According to DFT (PBEsol), hexagonal lanthanum oxide (P3̄m1, No. 164) has a calculated VBM–CBM gap of 3.78 eV. Experiment gives it a band gap of 5.9 eV.

At the DFT (PBEsol) level, Fe2Mn (I4/mmm) (-1.5% uniaxial strain along [110]) (remark: doubtful) shows an average transverse strain of 0.681 %.

At the DFT (r2SCAN) level, a sheet of AlIn₄GaTe₃Se₃ (-1.5% equibiaxial in-plane strain) (remark: doubtful) shows an EA of 3.55 eV.

At the rev-vdW-DF2 level, SnGeO₂ (Cmc2₁, No. 36) shows a V/N of 16.5 A^3/atom.

At the DFT (PBEsol) level, intermetallic Co₂AgCu (R3m, No. 160) (under biaxial strain of +2% in the (0001) plane, other dimensions fixed) shows a magnetic moment of 0.82 Bohr magnetons per atom.

At the MACE-MPA-0 (machine-learned potential) level, palladium nickel magnesium nitride (Pd₃Ni₃Mg₂N₂) (P4mm, No. 99) (remark: doubtful: it relaxed to a cell whose proportions differ from the given one's by over 8%) shows a V/N of 12.9 A^3/atom.

According to DFT (PBEsol), In₂AsSb (P4̄m2, No. 115) (under biaxial strain of +3% in the (001) plane, other dimensions fixed) has an average in-plane stress (σxx + σyy)/2 (tensile > 0) of 2.757 GPa.

According to DFT (PBEsol), Hf2ZrGeO8 (P2/m) (-1% biaxial strain in the (001) plane) has a harmonic average of the effective mass of holes over crystal directions of 1.935 m₀, a ΔE vs. the undeformed cell of 2.341 meV atom⁻¹ and an average in-plane stress (σxx + σyy)/2 (tensile > 0) of -2.991 GPa.

At the DFT-LDA level, molybdenum cobalt boride (MoCo₂B₄) (Immm, No. 71) (uniaxial ε_[001] = -3%, ε⊥ = 0) shows a DOS within ~0.2 eV of EF of 0.261 states/eV per atom, a ΔE vs. the undeformed cell of 16.05 meV atom⁻¹ and a tension-positive uniaxial stress of -22.67 GPa.

According to revPBE, L12 Pd₃Au (Pm3̄m, No. 221) has a DOS within ~0.2 eV of EF of 1.232 states/eV per atom and a Fermi velocity averaged over the Fermi surface of 2.977 10⁵ m/s.

According to DFT-LDA, ReO3-type aluminum fluoride (biaxially strained by -1% in the (001) plane) has a ΔE vs. the undeformed cell of 3.332 meV atom⁻¹ and an average in-plane stress (σxx + σyy)/2 (tensile > 0) of -3.986 GPa.

According to DFT (PBE), CuAu-ordered Ga₂SbAs (strained +1.12% in shear between [110] and [001]) has a ⟨dNN⟩ of 2.561 Å, a min. Ga–1NN distance of 2.531 Å and a longest Ga bond length in the first coordination shell of 2.657 Å.

At the DFT (PBE) level, NaTl-type LiCd shows a calculated density of 5.187 g/cm3, a ⟨dNN⟩ of 2.917 Å, an a-axis lattice constant of 6.736 Å and an average distance from the Cd site to its 8 nearest neighbors of 2.917 Å. When it is measured, a = 6.7 Å (289 K, X-ray diffraction).

At the DFT (PBE) level, KLiTa2O6 (Cmmm) shows a V/N of 12.7 A^3/atom.

According to DFT (PBEsol), sodium barium fluoride (NaBaF₃) (Pm3̄m, No. 221) has a bulk modulus K of 62 GPa.

At the DFT (PBE) level, K2Au4CdS4 (Ibam) (+1.5% biaxial strain in the (010) plane, other dimensions held) shows an electron effective mass of 0.55 m₀.

According to PBE0@PBE, GaAl2N3 (P3m1) has a calculated smallest valence-to-conduction band gap at the same k-point of 4.971 eV. Measurements on GaAl2N3 (alloy, P63mc) find a band gap of 4.87 eV (film, optical transmittance and reflectance).

According to LAK, cubic perovskite AgMgF₃ has a V/N of 12.0 A^3/atom.

According to DFT (r2SCAN), a sheet of calcium cadmium chloride (CaCdCl₄) (in-plane uniaxial ε = +1.5%, ⊥ shortest lattice translation) has an ionisation energy of 8.44 eV.

At the HSE06@PBE level, magnesium telluride (P6₃/mmc, No. 194) (at 8 GPa) shows a calculated VBM–CBM gap of 1.37 eV. When MgTe (zincblende, F-43m) at ambient pressure is measured, the band gap is 3.4 eV (direct, low temperature).

At the PET-OMAD-S (machine-learned potential) level, indium gallium phosphide (InGaP₂) (P4̄m2, No. 115) (lattice fixed to that of InGaAs₂) (remark: without LO-TO splitting) shows a highest Γ-point phonon frequency of 286 1/cm. As measured, unstrained InGaP2 (alloy, F-43m) has a highest zone-centre phonon of 372 cm⁻¹ (infrared transmission).

At the DFT (PBE) level, intermetallic MgLi (R3̄m, No. 166) (lattice fixed to that of MgAg) shows a DOS within ~0.2 eV of EF of 0.396 states/eV per atom and a Fermi velocity averaged over the Fermi surface of 8.568 10⁵ m/s.

At the r²SCAN0 level, chromium(II) fluoride (P2₁/c, No. 14) (under biaxial strain of +2.4% in the (100) plane, other dimensions fixed) shows a calculated VBM–CBM gap of 5.13 eV.

At the rSCAN level, In₂PSb (P3m1, No. 156) (remark: doubtful) shows a DOS within ~0.2 eV of EF of 0.028 states/eV per atom.